Crystal	Symmetry	Case	Theory	Remark	Result	measured
Nb-Ir compound Nb8Ir	No. 139	(110) face, 13.7 Å slab	r2SCAN meta-GGA	-	electronic density of states near the Fermi level (within about 0.2 eV) 0.842 states/eV per atom	-
NbRh5Si (niobium rhodium silicide)	No. 123	substitutional Ir on the Rh site (11-fold site), substituted fraction x = 1/20	DFT (PBEsol)	-	electronic density of states near the Fermi level (within about 0.4 eV) 0.721 states/eV per atom	-
Ca3V2O8 (calcium vanadium oxide)	No. 12	-	HSE06 hybrid DFT	-	calculated band-gap energy 5.14 eV	Ca3V2O8 (R3c): band gap 3.55 eV (powder, UV-vis diffuse reflectance)
wolframite NiWO4	-	substitutional Pd on the Ni site, 25% Pd substitution	r2SCAN+rVV10	not the ground state	total spin moment ms of the cell 4 μ_B; maximum local spin moment 1.673 μ_B	-
Sc-Ru-Ni-Zn compound ScRuNiZn	No. 216	-	DFT (PBEsol)	-	elastic tensor component C44 76.40 GPa; isotropic Poisson ratio (VRH) 0.343; speed of sound (longitudinal, polycrystalline) 5.358 km s⁻¹; transverse acoustic velocity vT in polycrystalline form 2.621 km s⁻¹; θD^el 365.0 K	-
Ca-Rh-Ag compound Ca4RhAg3	No. 166	(10-10) face, 7.3 Å slab	HSE06 hybrid DFT	-	calculated band-gap energy 0.00 eV	-
SnPtS3Te	Cm	neutral Te-on-Sn antisite (site 2 of 2), 24-atom cell	r2SCAN+D3(BJ)	-	average nearest-neighbor outward relaxation at the defect site 0.077 Å; max. displacement of host atoms 0.078 Å	-
Al2NP	No. 8	(010) face, 5.2 Å slab	HISS	-	ionization energy 6.03 eV	-
HfS2	R-3m	sheet, 1 layer	HSE12	-	EA 4.79 eV	-
Ag-Cu-In compound Ag7Cu2In3	No. 6	substitutional Cd on the In site (12-fold site), substituted fraction x = 1/9	r2SCAN meta-GGA	-	electronic density of states near the Fermi level (within about 0.4 eV) 0.286 states/eV per atom	-
Ca5MgS6	C2/m	In substituting for Ca (site 1 of 3), 20% In	r2SCAN meta-GGA	-	lattice parameter along the a axis 6.909 Å; lattice constant b 11.91 Å; unit-cell edge length c 6.899 Å; doped-site bond distance d_avg, averaged over the 6 nearest neighbours 2.861 Å; relative change in volume per atom 0.444 %	-
InGaS2Se	No. 36	2D sheet, 1-layer	r2SCAN+D3(BJ)-ATM	-	cleaving energy 0.24 J/m2	-
KZrTe2 (potassium zirconium telluride)	No. 160	(11-20) face, 8.1 Å slab	HISS+SOC	-	ionization energy 3.53 eV	-
Cu-Al compound Cu2Al	-	(001) slab, approximately 11 Å thick, with In on the outermost Al sites	HISS	-	calculated band-gap energy 0.00 eV	-
Ge4Sn5SiC6	No. 8	-	r2SCAN meta-GGA	-	electronic density of states near the Fermi level (within about 0.4 eV) 0.069 states/eV per atom; formation energy referenced to the Pm phases of Ge2Si3C3 and Ge2Sn3C3 13.09 meV per atom	-
Fr5HF4	No. 87	(100) face, 9.7 Å slab	DFT (PBEsol)	-	EA 0.83 eV	-
Sr-Ag-In-Ga compound SrAg2InGa	No. 44	(010) face, 8.9 Å slab	DFT (PBEsol)	doubtful	electronic density of states near the Fermi level (within about 0.2 eV) 0.435 states/eV per atom	-
HfRuSi (hafnium ruthenium silicide)	No. 62	(100) face, 6.4 Å slab	DFT (PBEsol)	-	vacuum work function 4.68 eV	-
Sr2NbN3 (strontium niobium nitride)	No. 15	substitutional P on the N site (site 3 of 4), substituted fraction x = 1/12	SevenNet-0 (machine-learned potential)	-	substitutional energy 0.58 eV	-
HgZn2S3 (mercury zinc sulfide)	-	(11-20) slab, around 8 Å in thickness, indices relative to the ordered structure's axes, outermost S exchanged for Te	DFT (PBEsol)	-	EA 3.90 eV	-
Cu-Sn compound Cu2Sn	No. 129	substitutional In on the Sn site, substituted fraction x = 1/8	HSE06 hybrid DFT	-	electronic density of states near the Fermi level (within about 0.4 eV) 0.257 states/eV per atom	-
Y2Cu2GeSn	No. 156	-	HSE06 hybrid DFT	doubtful: it includes the strain energy of another functional's geometry	E_f -0.74 eV atom⁻¹	-
Ta-Ru-Ni compound TaRuNi4	No. 216	neutral Ru-on-Ta antisite defect, 24-atom supercell, elemental reference states	r2SCAN meta-GGA	-	E_form 1.87 eV	-
Sc4AsSe3	No. 139	substitutional Sb on the As site, substituted fraction x = 1/4	LAK	-	electronic density of states near the Fermi level (within about 0.4 eV) 0.511 states/eV per atom	-
Ti-Pd-Au compound Ti6PdAu	No. 200	substitutional In on the Pd site, substituted fraction x = 1/4	r2SCAN+SOC	-	electronic density of states near the Fermi level (within about 0.4 eV) 1.061 states/eV per atom	-
HfTiSi2O8	No. 44	-	BEEF-vdW	-	volume per atom 9.9 Å^3/atom	-
chalcopyrite CuGaSe2	-	-	SevenNet-0+D3(BJ) (machine-learned potential)	-	volume per atom 21.7 Å^3/atom	volume 21.76 Å³/atom (293 K, diffraction)
Pd2Te2SeS	No. 4	(100) face, 12.2 Å slab	r2SCAN meta-GGA	-	vacuum work function 4.93 eV	-
Pt-Ni-Cu-Al compound Pt2NiCuAl6	No. 156	(11-20) face, 6.2 Å slab	DFT (PBEsol)	-	vacuum work function 4.74 eV	-
Hf4SiN2	Cmcm	Al substituting for Si, 1 in 4	rev-vdW-DF2	doubtful: it includes the strain energy of another functional's geometry	substitutional energy 1.03 eV	-
Pd-Au compound PdAu	No. 12	neutral interstitial O atom, Pd-rich limit, 36-atom supercell	r2SCAN meta-GGA	-	E_form 1.16 eV	-
YSc2AlO6	R3	Sn substituting for Al, 1 in 4	HSE06 hybrid DFT	-	substitutional energy 5.39 eV	-